Q: What does r2SCAN+D4 give for Br5 Nb4 Te3 in P1, No. 1?
A: The volume per atom is 27 Å³/atom.

Task: estimate the r2SCAN+rVV10 result for Ba2 Cu1 O3 Sc1 Te1 in P4/nmm, No. 129.
Answer: ΔHf -2.6 eV atom⁻¹

Q: What does r2SCAN give for N10 Ti4 Zr5 in P-1, No. 2?
A: The volume per atom is 11 Å³/atom.

Task: estimate the PBEsol result for the (211) surface of Ge1 Hf1 Zr2 in P42/n, No. 86.
Answer: workfunction 4.1 eV

Task: estimate the r2SCAN result for tetragonal MnFeAs in P4/nmm.
Answer: volume per atom 15 Å³/atom
When it is measured, the volume is 14.00 Å³/atom (diffraction).

Q: What does r2SCAN+rVV10 give for ZnIn3Al3SnN8 in P1?
A: The computed band-gap energy is 1.5 eV.

Q: What does G0W0@r2SCAN give for Li1 O4 Sc1 Si1 in Pnma, No. 62 (start: r²SCAN)?
A: The G0W0-corrected r2SCAN minimum direct band gap is 8.13 eV and the ΔEg (direct minus fundamental, G0W0 from r²SCAN) is 0.00 eV.

Task: estimate the PET-MAD corrected by r2SCAN, by classical dynamics result for Cu2 S1 in P21, No. 4 (element: Cu, temperature: 600, vacancies: 0).
Answer: logarithm of the copper tracer diffusion coefficient D* (or its upper limit) in the pristine crystal at 600 K -4.97 log₁₀ of cm²/s, log₁₀ σ_Cu (ionic, 600 K, perfect crystal, MD with DFT-corrected potential, value or upper limit) 0.36 S/cm and Arrhenius barrier E_act for Cu diffusion in the ideal crystal, by MD with a DFT-corrected force field 0.18 eV

Task: estimate the r2SCAN+U result for Ag8 F48 Mn7 Th1 in P-1, No. 2.
Answer: K0 29 GPa

Q: What does r2SCAN give for the (331) surface of Al1 As4 In3 in P-43m, No. 215 (remark: may be polar)?
A: The surface energy σ is 0.8 J/m².

Task: estimate the r2SCAN result for the (111) surface of Al1 Ge2 Pt4 Sn1 in Cmc21, No. 36.
Answer: surface energy σ 1.3 J/m²

Q: What does r2SCAN give for Cs2 F7 Ta1 in P1, No. 1?
A: The K0 is 13 GPa.

Task: estimate the r2SCAN result for the (01-15) surface of Cu3 Mn1 P2 in R-3m, No. 166.
Answer: surface energy σ 0.6 J/m²

Task: estimate the r2SCAN+rVV10 result for Ag2 Al2 Be3 Te8 Zn1 in P1, No. 1.
Answer: volume per atom 27 Å³/atom

Q: What does r2SCAN+rVV10 give for B39 P40 Si1 in P-4, No. 81?
A: The volumetric mass density is 2.98 g/cm³, the energy above the convex hull of competing phases is 24 meV atom⁻¹, the cohesive energy is 5.37 eV atom⁻¹ and the DOS at EF is 0.07 per eV per atom.

Task: estimate the r2SCAN result for a neutral N vacancy in Mn15FeV4N20 in P4/m.
Answer: total magnetic moment change ΔM upon vacancy formation 0.32 μB